According to PBE, orthorhombic BiTaO4 (space group Cmmm) has a lattice constant a of 7.257 Å, a lattice constant b of 7.396 Å, a lattice constant c of 3.251 Å, a density of 8.639 g/cm³ and a mean distance to the nearest neighbour of 2.057 Å. Measurements on BiTaO4 (phase not stated) find a density of 9.149 g/cm³ (from XRD lattice parameters).
According to PBE+U, K2EuZnSb2 (space group Pmc21) has a lattice constant a of 4.889 Å, a lattice constant b of 9.789 Å and a lattice constant c of 8.223 Å.
According to PBE, cubic ZrO2 (space group Fm-3m) (at 6 GPa) has a lattice constant a of 5.077 Å, a density of 6.254 g/cm³, a mean distance to the nearest neighbour of 2.198 Å, a shortest distance from Zr to its first shell of neighbours of 2.198 Å, a longest distance from Zr to its first shell of neighbours of 2.198 Å and a change in volume of -2.389 %. When ZrO2 (cubic, Fm-3m) at ambient pressure is measured, the density is 5.89 g/cm³ (single crystal, synthetic gem cubic zirconia). When ZrO2 (fluorite, Fm-3m) at ambient pressure is measured, a = 5.07 Å.
According to PBE, rhombohedral CoNiSi4 (space group R-3m) (+1.5% [11-20] uniaxial strain) has a lattice constant a of 3.803 Å, a lattice constant c of 18.63 Å, a density of 4.863 g/cm³, a mean distance to the nearest neighbour of 2.310 Å, a shortest distance from Ni to its first shell of neighbours of 2.344 Å and a longest distance from Ni to its first shell of neighbours of 2.368 Å.
At the r2SCAN level, monoclinic AgGaSeTe (space group Cm) (-0.8% [001] uniaxial strain) shows a lattice constant a of 11.82 Å, a lattice constant b of 3.958 Å, a lattice constant c of 4.177 Å, a density of 6.831 g/cm³, a mean distance to the nearest neighbour of 2.627 Å and a shortest distance from Te to its first shell of neighbours of 2.779 Å.
At the PBEsol level, tetragonal Pb2CoZnS4 (space group P4/mmm) (at 1 GPa) shows a lattice constant a of 4.409 Å, a lattice constant c of 9.702 Å, a density of 5.872 g/cm³, a mean distance to the nearest neighbour of 2.354 Å, a shortest distance from Zn to its first shell of neighbours of 2.122 Å and a longest distance from Zn to its first shell of neighbours of 2.122 Å.
At the PBE level, tetragonal Ni4MnCu3 (space group I4/mmm) (+1.5% biaxial strain parallel to (001)) shows a lattice constant a of 5.204 Å, a lattice constant c of 6.861 Å, a density of 8.585 g/cm³, a mean distance to the nearest neighbour of 2.515 Å, a shortest distance from Mn to its first shell of neighbours of 2.515 Å and a longest distance from Mn to its first shell of neighbours of 2.602 Å.
At the PBE level, cubic Hf4Co7Ge6 (space group Im-3m) shows a lattice constant a of 7.839 Å.
At the rev-vdW-DF2 level, hexagonal ordered W0.25Mo0.75Te2 (space group P-6m2) shows a lattice constant a of 3.534 Å, a lattice constant c of 28.15 Å, a density of 8.138 g/cm³ and a mean distance to the nearest neighbour of 2.733 Å.
According to r2SCAN+rVV10, trigonal GeBiSb3Te7 (space group P3m1) (+1.5% biaxial strain parallel to (0001)) has a lattice constant a of 4.361 Å, a lattice constant c of 23.78 Å, a density of 6.530 g/cm³, a mean distance to the nearest neighbour of 3.038 Å, a shortest distance from Sb to its first shell of neighbours of 3.018 Å and a longest distance from Sb to its first shell of neighbours of 3.196 Å.
According to PBEsol, orthorhombic Si2GeO6 (space group C222) (-2% [100] uniaxial strain) has a lattice constant a of 5.040 Å, a lattice constant b of 9.076 Å, a lattice constant c of 5.732 Å, a density of 2.848 g/cm³, a mean distance to the nearest neighbour of 1.628 Å and a shortest distance from Si to its first shell of neighbours of 1.610 Å.
At the PBEsol level, monoclinic Sc3Zn2CdGa3O12 (space group Cm) (-2% [010] uniaxial strain) shows a lattice constant a of 5.768 Å, a lattice constant b of 9.706 Å, a lattice constant c of 8.847 Å, a density of 5.358 g/cm³, a mean distance to the nearest neighbour of 1.974 Å and a shortest distance from Zn to its first shell of neighbours of 1.939 Å.
At the r2SCAN level, tetragonal Th2AlH4 (space group I4/mcm) shows a lattice constant a of 7.644 Å, a lattice constant c of 6.503 Å, a density of 8.654 g/cm³ and a mean distance to the nearest neighbour of 2.213 Å. When it is measured, a = 7.629, c = 6.517 Å (powder neutron diffraction).
At the PBEsol level, Li2ZrWO6 (space group R3) shows a lattice constant a of 5.158 Å, a lattice constant c of 13.85 Å, a density of 6.010 g/cm³ and a mean distance to the nearest neighbour of 1.946 Å.
At the PBEsol level, hexagonal ordered Ta0.5Nb0.5N (space group P-6m2) (+3% biaxial strain parallel to (0001)) shows a lattice constant a of 3.041 Å, a lattice constant c of 5.446 Å, a density of 11.50 g/cm³, a mean distance to the nearest neighbour of 2.219 Å, a shortest distance from N to its first shell of neighbours of 2.216 Å and a longest distance from N to its first shell of neighbours of 2.227 Å.
At the PBEsol level, WMoN2 (space group Pmm2) (-1.2% uniaxial strain along [001]) shows a lattice constant a of 2.852 Å, a lattice constant b of 2.862 Å, a lattice constant c of 4.880 Å, a density of 12.83 g/cm³, a mean distance to the nearest neighbour of 2.158 Å and a shortest distance from W to its first shell of neighbours of 2.141 Å.